Na2CdGe2Se6 (space group Cc) was studied in rev-vdW-DF2, where its V/N equals 28 Å3/atom. In experiments on it, the volume is 27.11 Å³/atom (296 K, diffraction).
Within OFR2, rock-salt NbC is found to have a vL of 8.70 km/s, a shear wave velocity of 5.18 km/s and a Debye temperature (ΘD) of 760 K. In experiments on it, the Debye temperature is 790 K (calorimetric, T³ term of the low-temperature heat capacity).
LaPdBi (space group F-43m) was studied in revPBE+D3, where its enthalpy of formation equals -0.9 eV/atom.
Pd2ZrGa (space group Fm-3m) was studied in DFT-PBE, where its lattice constant a equals 6.460 Å. In experiments on it, a = 6.375 Å (polycrystal, powder XRD).
NaCl-type YbAs was studied in SCAN, where its C33 equals 162 GPa, its C44 equals 20.1 GPa and its C66 equals 20.1 GPa. In experiments on YbAs (Fm-3m), the C44 is 47 GPa (NaCl structure, single crystal, Brillouin scattering).
LiBaF3 (space group Pm-3m) was studied in r²SCAN0, where its lattice constant a equals 3.962 Å. Experimentally, it has a = 3.992 Å (cubic inverse perovskite, powder, diffraction).
Within rev-vdW-DF2, gamma-TiAl (space group P4/mmm) is found to have a C33 of 173 GPa, a C44 of 114 GPa and a C66 of 40.9 GPa.
Within DFT-PBE, Sr3Cu2Sc2O5S2 (space group I4/mmm) is found to have an enthalpy of formation of -2.4 eV/atom.
Pb2Nb2O3(SeO3)4 (space group C2/c) was studied in vdW-DF-cx, where its enthalpy of formation equals -1.5 eV/atom.
Within DFT-r2SCAN, BaZnP2O7 (space group P-1) (at the r2SCAN+rVV10 geometry) (remark: of the electrons alone, at long wavelengths) is found to have a refraction index of 1.70 and a birefringence δ of 0.0421.
USi3 (space group Pm-3m) was studied in rVV10, where its magnetization M equals 0.0 μB/atom.
cubic KZnF3 was studied in r²SCAN0, where its optical dielectric constant equals 2.14. Experiment gives it an electronic permittivity of 2.17 (single crystal, infrared reflectivity at room temperature).
orthorhombic Al2W3O12 was studied in optB86b-vdW, where its enthalpy of formation equals -2.5 eV/atom.
Within DFT-PBE, monoclinic WO2 is found to have a V/N of 11 Å3/atom. As measured, WO2 (P21/c) has a volume of 11.09 Å³/atom (diffraction).
Within vdW-DF2, alpha-NiS is found to have a calculated band gap of 0.0 eV. Measurements on NiS (P63/mmc) find a band gap of 0.15 eV (hexagonal NiAs-type, low-temperature phase, single crystal, optical reflectivity).
Li2MoO4 (space group R-3) was studied in optB88-vdW, where its V/N equals 14 Å3/atom. Measurements on it find a volume of 13.49 Å³/atom (150 K, diffraction).
Within DFT-r2SCAN, B1 HfN is found to have an energy of cohesion of 7.52 eV/atom. Experiment gives it a cohesive energy of 7.57 eV per atom (cubic, atomization energy from thermochemical data at 298 K).
Within vdW-DF2, rhombohedral Ni3S2 is found to have a V/N of 15 Å3/atom. When it is measured, the volume is 13.50 Å³/atom (diffraction).
Within r²SCANh, orthorhombic BeSiN2 is found to have a lattice constant a of 4.962 Å, a lattice parameter b of 5.729 Å and a c-axis length of 4.662 Å. Measurements on it find a = 4.977, b = 5.747, c = 4.674 Å (diffraction, on the paper's own axes).
LiSrAlF6 (space group P-31c) was studied in PBE+D3, where its V/N equals 13 Å3/atom.
Within optB88-vdW, fluorite-type AuGa2 is found to have a shear modulus (isotropic average) of 15.5 GPa, an E (polycrystalline average) of 42.9 GPa, an isotropic Poisson ratio ν of 0.387, a C11 of 77.6 GPa, a C12 of 56.4 GPa and a C13 of 56.4 GPa.
Nb4AlC3 MAX phase was studied in optB88-vdW, where its shear modulus (isotropic average) equals 144 GPa, its E (polycrystalline average) equals 353 GPa, its isotropic Poisson ratio ν equals 0.227, its C11 equals 419 GPa, its C12 equals 124 GPa and its C13 equals 131 GPa. Experiment gives it a shear modulus of 127 GPa, a Young's modulus of 306 GPa (413 MAX phase) and a Poisson's ratio of 0.2 (413 MAX phase).
rutile-type NiF2 was studied in r²SCANh, where its C33 equals 229 GPa, its C44 equals 46.3 GPa and its C66 equals 106 GPa. In experiments on it, the C33 is 220.8 GPa (300 K, ultrasonic pulse superposition), the C44 is 46.5 GPa (300 K, ultrasonic pulse superposition) and the C66 is 99.4 GPa (300 K, ultrasonic pulse superposition).
hcp Ru (space group P63/mmc) was studied in PBE+D3, where its shear modulus (isotropic average) equals 212 GPa, its E (polycrystalline average) equals 525 GPa, its isotropic Poisson ratio ν equals 0.240, its C11 equals 612 GPa, its C12 equals 196 GPa and its C13 equals 180 GPa. Experiment gives Ru (P63/mmc) a shear modulus of 172 GPa, a Young's modulus of 414 GPa (annealed), a Poisson's ratio of 0.25 (hcp, 298 K, annealed), a C11 of 576.3 GPa (hexagonal, single crystal, 293 K, ultrasonic), a C12 of 188 GPa (hcp, 300 K) and a C13 of 168 GPa (hcp, 300 K).